DFT results

At the PET-OMat-S (machine-learned potential) level, MgAl2GeN4 [#121] shows a volume of 11 Å³ per atom. According to DFT (r2SCAN), Co2AlSi2 [#12] has a volume of 12 Å³ per atom. According to mBEEF, CsKCdPbO4 [P2/m] has a volume of 17 Å³ per atom. At the PET-OMat-S (machine-learned potential) level, Ca9In4 [#87] shows a volume of 33 Å³ per atom. According to DFT (PBEsol), La5RuSe4 [#87] has a volume of 27 Å³ per atom. At the vdW-DF3-opt2 level, CsRbK2Na4Se4 [#107] shows a volume of 30 Å³ per atom. At the DFT (PBEsol) level, Sr2PtSn6 [P-3m1] shows a volume of 26 Å³ per atom. At the r²SCAN+D3(BJ) level, Ti2SnPtSe8 [C2/m] shows a volume of 23 Å³ per atom. At the hybrid DFT (HSE06) level, CuAg3Cd2I8 [#5] shows a volume of 38 Å³ per atom. At the DFT (LDA) level, U3Fe2PtGa3 [P-6] (remark: doubtful) shows a volume of 16 Å³ per atom. According to PET-OMat-S (machine-learned potential), WPd6Ga [#123] has a volume of 15 Å³ per atom. At the PET-OMat-S (machine-learned potential) level, AuInSn [F-43m] shows a volume of 26 Å³ per atom. At the MACE-MPA-0 (machine-learned potential) level, FeRhPdZn [F-43m] shows a volume of 14 Å³ per atom. At the PET-OMat-S (machine-learned potential) level, W2CoRuCu3Ni [C2/m] shows a volume of 13 Å³ per atom. According to SevenNet-0 (machine-learned potential), pyrochlore-type Sc2Si2O7 has a volume of 9 Å³ per atom. In the lab, Sc2Si2O7 (C2/m) shows a volume of 11.47 Å³/atom (diffraction). According to r²SCAN+D3(BJ)-ATM+SOC, Y2Ag2Mg2Ga [#8] has a volume of 22 Å³ per atom.